When unstrained InP (cubic (-43m), F-43m) is measured, the band gap is 1.35 eV.
Q: What does PBEsol give for InP (biaxial ε<sub>∥</sub> = +1.5%, (111) plane)?
A: The theoretical smallest direct gap is 0.350 eV.

Experimentally, unstrained SiC (3C, F-43m) has a smallest direct gap of 5.8 eV (X5v-X1c critical point transition, assigned with band calculation, reflectivity).
Task: estimate the PBE0@PBE result for moissanite-6H (SiC) (under uniaxial strain of +1.6% in the [0001] direction, other dimensions fixed).
Answer: theoretical smallest direct gap 4.772 eV

Q: What does PBEsol give for tetragonal Ga<sub>2</sub>InP<sub>3</sub> in I-4m2, no. 119 (cell parameters taken from InAl<sub>2</sub>P<sub>3</sub>)?
A: The theoretical smallest direct gap is 1.099 eV.

As measured, CdF2 (Fm-3m) has a smallest direct gap of 8.7 eV.
Q: What does HSE06@PBE give for fluorite CdF2 in Fm-3m?
A: The theoretical smallest direct gap is 5.625 eV.

Task: estimate the HSE06@PBE result for rhombohedral InBPSb in R3m, no. 160 ((0001)-plane biaxial strain: +3%, cell clamped out of plane).
Answer: theoretical smallest direct gap 1.002 eV

Q: What does GW (G0W0 from PBE) give for tetragonal ordered ZnS<sub>0.5</sub>Se<sub>0.5</sub> in P-4m2, no. 115 (biaxial ε<sub>∥</sub> = +1.5%, (001) plane)?
A: The theoretical smallest direct gap is 2.600 eV.

Experiment gives MgSe (zinc blende, F-43m) a band gap of 4.05 eV (300 K).
Q: What does PW91 give for B4 MgSe?
A: The theoretical smallest direct gap is 2.653 eV.

Task: estimate the HSE06 result for tetragonal ordered CdSe<sub>0.5</sub>Te<sub>0.5</sub> in P-4m2, no. 115.
Answer: theoretical smallest direct gap 1.099 eV

Q: What does GW (G0W0 from PBE) give for InGaAlP3 in P3m1?
A: The theoretical smallest direct gap is 1.848 eV.

When La2O3 (C-form, Ia-3) is measured, the optical gap is 5.6 eV (film, onset of strong absorption, UV absorption edge).
Q: What does PBEsol give for hexagonal La<sub>2</sub>O<sub>3</sub> (under 2 GPa)?
A: The theoretical smallest direct gap is 3.880 eV.

Q: What does PBE0 give for orthorhombic ordered Sc<sub>0.25</sub>In<sub>0.5</sub>Al<sub>0.25</sub>N in Cmmm, no. 65?
A: The theoretical smallest direct gap is 2.941 eV.

Q: What does SCAN give for tetragonal ZnBeS<sub>2</sub> in P-4m2, no. 115 (under uniaxial strain of -2.4% in the [001] direction)?
A: The theoretical smallest direct gap is 3.543 eV.

Q: What does HSE06 give for ScYN2 in P4/nmm?
A: The theoretical smallest direct gap is 1.029 eV.

Task: estimate the LDA result for Mg3Sb2 in P-3m1 (at 2 GPa) (remark: doubtful: the gap is so narrow that the bands may be crossed or inverted).
Answer: theoretical smallest direct gap 1.280 eV

In the lab, CaSe (Fm-3m) shows a smallest direct gap of 4.9 eV (NaCl type, single crystal, 2 K, direct gap at X point).
Q: What does GW (G0W0 from PBEsol) give for rock-salt CaSe in Fm-3m?
A: The theoretical smallest direct gap is 4.569 eV.

Q: What does HSE06 give for tetragonal ordered Cd<sub>0.5</sub>Zn<sub>0.5</sub>S in P-4m2, no. 115?
A: The theoretical smallest direct gap is 2.562 eV.

Q: What does r²SCAN+D3(BJ) give for In2SeS in R3m?
A: The theoretical smallest direct gap is 0.895 eV.

Task: estimate the GW (G0W0 from PBE) result for trigonal B<sub>3</sub>As<sub>2</sub>Sb in P3m1, no. 156.
Answer: theoretical smallest direct gap 2.292 eV

Q: What does GW (G0W0 from PBE) give for cubic Na<sub>2</sub>S (under 1.5 GPa)?
A: The theoretical smallest direct gap is 4.430 eV.

In the lab, SiO2 (P42/mnm) shows an optical gap of 8.75 eV (single crystal, 290 K, optical absorption threshold).
Task: estimate the PBE0@PBE result for stishovite (SiO2) in P42/mnm.
Answer: theoretical smallest direct gap 8.258 eV

Task: estimate the r2SCAN result for trigonal ordered Ga<sub>0.5</sub>Al<sub>0.5</sub>As in P3m1, no. 156 (under 2 GPa).
Answer: theoretical smallest direct gap 1.324 eV

In the lab, unstrained Cu2O (cuprite, Pn-3m) shows a band gap of 2.2 eV.
Task: estimate the PBEsol result for cubic Cu<sub>2</sub>O in Pn-3m, no. 224 (biaxial ε<sub>∥</sub> = -1.5%, (001) plane).
Answer: theoretical smallest direct gap 0.520 eV

Task: estimate the WC result for elpasolite BiNaCs<sub>2</sub>Cl<sub>6</sub>.
Answer: theoretical smallest direct gap 3.785 eV

Task: estimate the HSE06 result for cubic PtZrGe in F-43m, no. 216.
Answer: theoretical smallest direct gap 2.538 eV

Q: What does r2SCAN give for rhombohedral TlRbO<sub>2</sub> in R-3m, no. 166?
A: The theoretical smallest direct gap is 1.390 eV.

In experiments on GaAs (F-43m), the band gap is 1.43 eV (zincblende).
Task: estimate the HSE06@PBE result for GaAs.
Answer: theoretical smallest direct gap 1.247 eV

When unstrained CaO (NaCl type, Fm-3m) is measured, the smallest direct gap is 6.88 eV (single crystal, 2 K, direct gap at X point).
Q: What does GW (G0W0 from LDA) give for rock-salt CaO in Fm-3m (+2.4% biaxial strain in the (001) plane)?
A: The theoretical smallest direct gap is 6.482 eV.

In experiments on unstrained AlAs (zincblende, F-43m), the smallest direct gap is 3.14 eV (300 K, transmission).
Q: What does GW (G0W0 from PBE) give for zinc-blende AlAs in F-43m (-0.8% uniaxial strain along [001])?
A: The theoretical smallest direct gap is 2.940 eV.

Measurements on unstrained NaCl (cubic, Fm-3m) find a band gap of 8.8 eV.
Task: estimate the LDA result for NaCl (biaxial ε<sub>∥</sub> = -0.75%, (001) plane).
Answer: theoretical smallest direct gap 5.213 eV

Q: What does PBE0 give for trigonal Al<sub>2</sub>GaP<sub>2</sub>As in P3m1, no. 156 (biaxial ε<sub>∥</sub> = +1%, (0001) plane)?
A: The theoretical smallest direct gap is 2.966 eV.

Task: estimate the GW (G0W0 from PBE) result for trigonal ordered AlP<sub>0.5</sub>As<sub>0.5</sub> in P3m1, no. 156 ((11-20)-plane biaxial strain: +2.4%, cell clamped out of plane).
Answer: theoretical smallest direct gap 2.445 eV

Q: What does HSE06 give for trigonal Al<sub>2</sub>BP<sub>3</sub> in P3m1, no. 156?
A: The theoretical smallest direct gap is 2.075 eV.